PBEsol run on Co-Ni-Cu-Al compound CoNi2Cu3Al6 in Pm, no. 6, +4.5% isotropic strain within the (001) plane finished: density of states within about 0.4 eV of the Fermi energy = 0.356 states/eV per atom, highest spin magnetic moment among all atomic sites = 0.000 Bohr magnetons, strain energy = 32.29 meV per atom, mean in-plane stress (negative in compression) = 9.132 GPa
PBEsol run on TaWMo2Co12 in P-6m2, +1% biaxial strain in the (0001) plane finished: cell volume per atom = 11.3 Å³ per atom
HSE06 run on wolframite-type nickel(II) molybdate in P2/c, no. 13, at p = 5 GPa finished: cell volume per atom = 10.3 Å³ per atom
LDA run on silver tin chloride Ag2SnCl6 in R-3, no. 148 finished: theoretical VBM–CBM gap = 1.62 eV
AM05 run on Co3Ni in R-3m, +1.5% biaxial strain in the (0001) plane finished: cell volume per atom = 10.6 Å³ per atom
r2SCAN run on tantalum aluminum carbide Ta5Al2C3 in R-3m, no. 166 finished: calculated density = 12.09 g/cm^3, average nearest-neighbor distance ⟨dNN⟩ = 2.320 Å, a = 3.086 Å, c lattice constant = 49.72 Å, mean bond length between the Al site and its 12 nearest neighbours = 2.968 Å
PBEsol run on Pb4SiGe3 in R3m, no. 160 finished: ΔEf = 0.33 eV/atom
LDA run on Ti6Cr7 in R-3m finished: density of states within about 0.4 eV of the Fermi energy = 1.062 states/eV per atom
SCAN+rVV10 run on Al6N2P3As in P3m1, no. 156, +1% isotropic strain within the (0001) plane finished: cell volume per atom = 17.3 Å³ per atom
HSE06 run on Nb-Ru-Mo compound NbRu4Mo5 in P4/mmm, no. 123 finished: theoretical VBM–CBM gap = 0.00 eV
PBEsol run on CsSnSbBr6 in P312 finished: Hill shear modulus = 2.35 GPa, Young's modulus E in the Hill approximation = 6.54 GPa, elastic stiffness coefficient c11 = 17.34 GPa, elastic stiffness coefficient c12 = 13.71 GPa, elastic stiffness coefficient c13 = 8.19 GPa
r2SCAN run on CsRbIrCl4Br2 in I-4m2, no. 119 finished: density of states within about 0.2 eV of the Fermi energy = 0.647 states/eV per atom, spin polarization P close to the Fermi level = -93.85 %, highest spin magnetic moment among all atomic sites = 0.562 Bohr magnetons
PBEsol run on GaAl4BAs6 in P3m1, no. 156 finished: elastic stiffness coefficient c33 = 162.2 GPa, elastic stiffness coefficient c44 = 37.68 GPa, VRH Poisson's ratio = 0.267, empirical-model Hv = 6.347 GPa, longitudinal sound speed in the polycrystalline material = 5.658 km s⁻¹, S-wave velocity of the polycrystalline material = 3.189 km s⁻¹
HSE06 run on francium nickel fluoride Fr2NiF6 in Fm-3m, no. 225 finished: cell volume per atom = 21.5 Å³ per atom
MACE-MPA-0 (machine-learned potential) run on mercury cadmium zinc telluride HgCd3Zn4Te8 in R3m, no. 160, applied [0001]–[1-100] shear of +2.4% finished: strain energy = 0.784 meV per atom, shear stress component = 0.317 GPa
RPA@PBEsol run on sodium lead manganese hydride NaPbMnH6 in F-43m, no. 216 (remark: doubtful: it includes the strain energy of another functional's geometry) finished: ΔEf = 0.14 eV/atom
SevenNet-l3i5+D3(BJ) (machine-learned potential) run on MgSiN2 in Cm finished: Hill shear modulus = 94.44 GPa, Young's modulus E in the Hill approximation = 241.0 GPa, VRH Poisson's ratio = 0.276, longitudinal sound speed in the polycrystalline material = 9.870 km s⁻¹, S-wave velocity of the polycrystalline material = 5.489 km s⁻¹, Debye temperature from elastic constants = 827.2 K [measured: MgSiN2 (Pna21): shear modulus = 113 GPa (powder), Young's modulus = 281 GPa (ceramic), Poisson's ratio = 0.246 (powder), longitudinal speed of sound = 10.33 km/s (polycrystal), transverse speed of sound = 5.99 km/s (polycrystal), Debye temperature = 900 K (polycrystal, from elastic constants)]
r2SCAN run on LaNi2AsN in Cmcm, no. 63 finished: reflectance R at λ = 589 nm = 45.18 %, 589 nm refractive index = 2.393, Im(ñ) at 589 nm = 2.439, 193 nm refractive index = 2.092, Im(ñ) at 193 nm = 1.343
HISS run on silver fluoride Ag2F3 in P4/mmm, no. 123 (remark: doubtful: it includes the strain energy of another functional's geometry) finished: total energy with respect to the R-3c structure = 10.90 meV per atom
PBEsol run on V8Ta in I4/mmm, +1.5% biaxial strain in the (001) plane, other dimensions held finished: density of states within about 0.2 eV of the Fermi energy = 1.677 states/eV per atom, strain energy = 7.769 meV per atom, mean in-plane stress (negative in compression) = 6.100 GPa
HSE06 run on A15 Mo3Ge finished: longitudinal sound speed in the polycrystalline material = 6.699 km s⁻¹, S-wave velocity of the polycrystalline material = 3.715 km s⁻¹, Debye temperature from elastic constants = 501.8 K [measured: Debye temperature = 510 K (polycrystal, calorimetric, low-temperature specific heat)]
r2SCAN run on LiNGeO in R-3, no. 148 finished: cell volume per atom = 13.4 Å³ per atom
rMS-RPBEl run on zinc indium antimonide Zn2InSb2 in Fmm2, no. 42 (remark: doubtful: it includes the strain energy of another functional's geometry) finished: ΔEf = 0.06 eV/atom
PET-OMAD-S (machine-learned potential) run on Ga3AsBi2 in P4/mmm, no. 123 finished: elastic stiffness coefficient c44 = 1.71 GPa, VRH Poisson's ratio = 0.451, longitudinal sound speed in the polycrystalline material = 2.650 km s⁻¹, S-wave velocity of the polycrystalline material = 0.792 km s⁻¹, Debye temperature from elastic constants = 95.02 K